IrSnSe (P2_1/c) | r2SCAN | V/N 20.4 Å³ per atom
MnCrB4 (P6/mmm), 2/2 superlattice | PBEsol | net magnetization 0.40 Bohr magnetons per atom
Pb2Mg2Sn2Te3Se3 (Pm), 1/1 superlattice | LDA (remark: doubtful: it includes the strain energy of another functional's geometry) | formation energy -0.55 eV atom⁻¹
Ta2MoFe (P4/mmm) | EAM (force field) | polycrystalline shear modulus in the Voigt-Reuss-Hill approximation 69.19 GPa | Hill-averaged Young's modulus 184.5 GPa | second-order elastic constant C11 238.0 GPa | second-order elastic constant C12 158.7 GPa | second-order elastic constant C13 149.8 GPa | second-order elastic constant C33 271.5 GPa
Hf2Ge (I4/mcm) | PET-OMat-S (machine-learned potential) | formation energy -0.64 eV atom⁻¹
Mg4RhNiAuAg (P3m1), 3/3 superlattice | r2SCAN | V/N 15.9 Å³ per atom
Ba4ZnCd (P4/nmm), 2/2 superlattice | PBEsol | DOS near EF (about ±0.4 eV) 1.002 states/eV per atom
alpha-SnS (Pnma) | rev-vdW-DF2 | V/N 24.5 Å³ per atom; vs experiment: volume 24.31 Å³/atom (diffraction)
LaYAl2O6 (P4/mmm), 2/2 superlattice | LDA | hole effective mass (harmonic mean over directions) 1.500 mₑ
Sc4ZrTiO2 (P-6m2), 1 + 1 superlattice | SevenNet-l3i5 (machine-learned potential) (remark: doubtful: it relaxed to a cell whose proportions differ from the given one's by over 8%) | polycrystalline shear modulus in the Voigt-Reuss-Hill approximation 27.77 GPa | Hill-averaged Young's modulus 79.01 GPa | max. Γ phonon freq. (computed cell) 551.6 cm-1 | Poisson's ratio (Hill) 0.423
Zr2Si (I4/mcm) | PBEsol | DOS near EF (about ±0.4 eV) 0.599 states/eV per atom
BaSrS6 (Pc), 2/2 superlattice | LDA (remark: doubtful: it includes the strain energy of another functional's geometry) | formation energy -1.18 eV atom⁻¹
IrPb2 (Fm-3m) | mBEEF | reflectance (589 nm) 66.56 % | n at 589 nm 2.994 | extinction coefficient at 589 nm 4.456 | n at 193 nm 1.358 | extinction coefficient at 193 nm 2.167
YNi2In (Pmma) | PBEsol | θD^el 327.8 K
PbZnSbF (P4/nmm) | r2SCAN | formation energy -0.95 eV atom⁻¹
Al (Cmcm) | HSE06 | calculated E_gap 0.00 eV; vs experiment: Al (Fm-3m): band gap 0 eV (a metal, no gap)